Computed values

crystal  space group  system  theory  remark  result  experiment
Cr₃NbC₄  Pm3̄m  -  PBEsol+SOC  -  electronic DOS in a window of about ±0.2 eV centered on the Fermi energy 0.962 states/eV per atom; largest local magnetic moment (spin contribution) 1.305 μB; magnitude of the largest atomic orbital magnetic moment 0.016 μB  -
Nb₄Li₄SO₇  Cm  under biaxial strain of +2.25% in the (001) plane, other dimensions fixed  BEEF-vdW  doubtful  electron effective mass m* 2.92 m_0  -
BiCu  Pmma  biaxial ε∥ = +2%, (001) plane  r2SCAN+D3(BJ)  -  d_max from Cu to its first coordination shell 3.218 angstrom; strain perpendicular to the (001) plane -1.497 %  -
Cu₄AgCo₃  Pmm2  lattice fixed to that of Pt₃AgCu₄  HSE06  -  magnetic moment per atom 0.75 μB/atom  -
copper(II) metavanadate (CuV₂O₆)  P1̄  uniaxial [001] strain of +2%  PBEsol  doubtful  directional harmonic mean hole mass ⟨1/mh*⟩⁻¹ 3.909 m_0  -
Al₃Se₂S  P3m1  lattice fixed to that of Ga₃Se₂S  r2SCAN+D3(BJ)  -  C33 46.56 GPa; C44 12.35 GPa; Poisson's ratio (Hill) 0.250  -
ZnAlMn₂  P4/mmm  -  PBEsol  -  heat of formation -0.05 eV atom⁻¹  -
CuBiO2  P21/m  -  LDA+U  -  computed minimum direct energy gap 1.279 eV  -
SrKAs  P4/nmm  lattice fixed to that of KSrSb  TASK  -  directional harmonic mean hole mass ⟨1/mh*⟩⁻¹ 1.681 m_0; median optical transition energy 5.053 eV  -
Pd2Zn3  P-3m1  +3% biaxial strain in the (0001) plane  PBEsol  -  atomic volume 16.2 Å3/atom  -
Pb₂RuCaO₆  R3̄  R3̄ site ordering, fraction of unlike pairs = 57%  HSE06  -  magnetic moment per atom 0.20 μB/atom  -
molybdenum monocarbide (MoC)  P6̄m2  lattice fixed to that of VC  MACE-MPA-0 (machine-learned potential)  -  modulus of rigidity (Hill average) 182.7 GPa; Young's modulus (Voigt–Reuss–Hill average) 494.9 GPa; C11 739.0 GPa; C12 371.6 GPa; C13 476.5 GPa; C33 1151 GPa  -
zinc telluride (ZnTe)  P6₄22  -  r2SCAN  -  compression modulus 54 GPa  ZnTe (zincblende, F-43m): bulk modulus 51 GPa
InCa₂  P6̄2m  -  optB88-vdW  doubtful  electronic DOS in a window of about ±0.2 eV centered on the Fermi energy 0.611 states/eV per atom  -
PdUGe  P6̄2m  -  PBEsol  -  electronic DOS in a window of about ±0.2 eV centered on the Fermi energy 2.020 states/eV per atom; near-EF spin polarization 74.32 %; largest local magnetic moment (spin contribution) 2.049 μB  -
Cd5S2Se3  I4/mmm  -  HSE06  -  computed energy gap 0.52 eV  -
Ga₂CuPS₂  I4̄m2  +4.5% strain along the [001] axis, no transverse cell relaxation  HSE06  -  computed minimum direct energy gap 1.518 eV; directional harmonic mean hole mass ⟨1/mh*⟩⁻¹ 0.406 m_0  -
ZnCa₂NSb  P2₁/m  biaxial ε∥ = +1%, (100) plane  optB88-vdW  -  energy difference ΔE with respect to the unstrained lattice 1.510 meV/atom; average in-plane normal stress (+ tensile, − compressive) 1.068 GPa  -
Mg2SnSiN4  I-42m  -0.5% uniaxial strain along [001]  HSE06  -  computed minimum direct energy gap 3.277 eV; median optical transition energy 9.010 eV; energy difference ΔE with respect to the unstrained lattice 0.182 meV/atom; uniaxial stress σ (positive in tension) -0.862 GPa  -
Zr₂N₂O  I4/mmm  biaxial ε∥ = +2%, (100) plane  PBEsol  -  energy difference ΔE with respect to the unstrained lattice 7.810 meV/atom; average in-plane normal stress (+ tensile, − compressive) 3.725 GPa  -
SrCa3Ru2Ga2  Cm  +1.12% shear strain between [010] and [100]  HSE06  -  computed energy gap 0.00 eV  -
Ga  Fm-3m  -  r2SCAN+D3(BJ)  -  atomic volume 17.3 Å3/atom  Ga (Cmcm): volume 18.63 Å³/atom (220 K, diffraction)
SnTa₄C₂As  P6̄m2  -  CHGNet 0.3.0 (machine-learned potential)  -  atomic volume 15.2 Å3/atom  -
CoIr₂W  P4/mmm  -  PBEsol  -  heat of formation -0.20 eV atom⁻¹  -